1. antifluorite Na2Se, ε_biax = +3% in the (001) plane, all other strains zero: GW (G0W0 from PBE) computed smallest direct gap 3.442 eV
2. Hf2 N4 Ti1 V1 (I4/mmm): PBEsol (remark: not the ground state) volume 10 Å³ per atom
3. Al3 Co1 Ni1 Ru1 (P4mm): PBEsol resistivity at 300 K 10 μΩ cm
4. MgCNi3 (Pm-3m), -3.6% biaxial strain in the (001) plane: revPBE volume 11 Å³ per atom
5. Hg1 S2 Zn1 (P3m1): PBE (remark: without LO-TO splitting) highest zone-center phonon frequency 307 cm⁻¹
6. Au1 Sn3 (Pm-3m), keeping the AuCu3 lattice: PBEsol mean distance to the nearest neighbour 2.626 Å, mean distance from the Sn site to its 12 nearest neighbours 2.626 Å
7. MoP (P-6m2): PBE volume 15 Å³ per atom [measured: volume = 14.35 Å³/atom (diffraction)]
8. zinc-blende BP: GW (G0W0 from PBE) computed band gap 1.9 eV [measured: band gap = 2.0 eV (zinc blende)]
9. C2 Hf1 Mo1 (P-4m2): PBEsol volume 14 Å³ per atom
10. NaCl-type SrSe, under uniaxial strain of -2.4% in the [110] direction: MACE-MPA-0 (machine-learned potential) energy relative to the unstrained cell 3.771 meV/atom, uniaxial stress, positive in tension -1.615 GPa
11. T2-MgAl2C2 (P-3m1): PBEsol hole mass (harmonic mean over directions) 0.615 m_e
12. B2 ScIr: PET-OMAD-S (machine-learned potential) volume 16 Å³ per atom [measured: volume = 16.48 Å³/atom (diffraction)]
13. NiAgRh2 (I4/mmm): PET-OMat-S (machine-learned potential) formation energy 0.3 eV per atom
14. defect chalcopyrite CdGa2S4 (I-4): PBEsol lattice constant a 5.517 Å, lattice constant c 10.18 Å, density 4.073 g/cm³, mean distance to the nearest neighbour 2.319 Å [measured: a = 5.577, c = 10.08 Å (defect chalcopyrite, 298 K), density = 4.032 g/cm³ (tetragonal chalcopyrite type, calculated from lattice parameters)]
15. B1 Ga1 P2 (R3m), ε_biax = +3% in the (0001) plane, all other strains zero: PBE0@PBE computed band gap 2.0 eV
16. C2 Ta1 V1 (P-3m1), keeping the MoVC2 lattice: PBEsol+SOC computed band gap 0.0 eV
17. GaAlN2 (P3m1), +1% biaxial strain in the (11-20) plane: PBEsol hole mass (harmonic mean over directions) 0.577 m_e, shear modulus (Hill average) 111.8 GPa, Young's modulus (Hill average) 279.2 GPa, energy relative to the unstrained cell 2.525 meV/atom, mean in-plane stress, positive in tension 3.931 GPa
18. nickeline (NiAs) (P63/mmc): LDA density of states within about 0.2 eV of the Fermi level 0.557 states/eV per atom, mean Fermi velocity 5.677 10⁵ m/s
19. Ga1 P1, keeping the AlP lattice: PBE mean electron effective mass 0.19 electron masses [measured: unstrained Ga1 P1 (F-43m): electron mass = 0.35 m_e (298 K)]
20. Li3Au (Fm-3m), +3% uniaxial strain along [001]: PBE volume 15 Å³ per atom [measured: unstrained Li3Au (Fm-3m): volume = 15.64 Å³/atom (diffraction)]
21. Fe1 Sb1 V1 (F-43m), pressurized to 8 GPa: LDA volume 15 Å³ per atom
22. In1 N2 Ti1 (P4/nmm), 2/2 SL: r2SCAN density 7.076 g/cm³, mean distance to the nearest neighbour 2.120 Å, lattice constant a 3.114 Å, lattice constant c 9.229 Å, mean distance from Ti to its 6 nearest neighbours 2.202 Å, mean distance from In to its 6 nearest neighbours 2.273 Å
23. NiPtAl (I4mm): BLYP density of states within about 0.2 eV of the Fermi level 0.460 states/eV per atom, mean Fermi velocity 5.224 10⁵ m/s
24. C2 Pt1 Rb2 (P-3m1): r2SCAN lattice constant a 5.405 Å, lattice constant c 5.203 Å, density 4.920 g/cm³, mean distance to the nearest neighbour 2.165 Å [measured: a = 5.369, c = 5.224 Å (diffraction)]
25. Al1 Ga1 Sb2 (P-4m2): PBE+D3 (remark: doubtful) mean electron effective mass 0.04 electron masses
26. hexagonal close-packed Re, (10-10) plane strained biaxially by +1.5%: PET-MAD-S 1.6 (machine-learned potential) lowest optical phonon at the zone centre (negative if imaginary) 111.5 cm⁻¹
27. Na1 O2 Tl1 (R-3m), pressurized to 4.5 GPa: PBEsol lowest optical phonon at the zone centre (negative if imaginary) 153.5 cm⁻¹, mean lattice thermal conductivity at 300 K 6.918 W/(m K), lattice thermal conductivity across the c axis at 300 K 7.954 W/(m K), lattice thermal conductivity along the c axis at 300 K 4.847 W/(m K), mean lattice thermal conductivity at 300 K with a single isotope of each element 6.929 W/(m K)
28. 3R-CuInO2: PBEsol (remark: doubtful) hole mass (harmonic mean over directions) 3.381 m_e
29. Cl4 Li1 Na3 (Pm-3m): optB88-vdW (remark: doubtful: the cell and its end members may not have kept one structure) energy of mixing from NaCl and LiCl in the Fm-3m structure 22.67 meV/atom
30. cubic BaCl2 (Fm-3m): LDA Poisson's ratio (Hill average) 0.341, longitudinal speed of sound in a polycrystal 3.891 km/s, transverse speed of sound in a polycrystal 1.914 km/s, elastic Debye temperature 205.1 K
31. Ba1 Ga1 H1 Si1 (P3m1): PBEsol bulk modulus 53 GPa
32. AlB2-type NbB2, under uniaxial strain of +2% in the [11-20] direction: PBEsol volume 9 Å³ per atom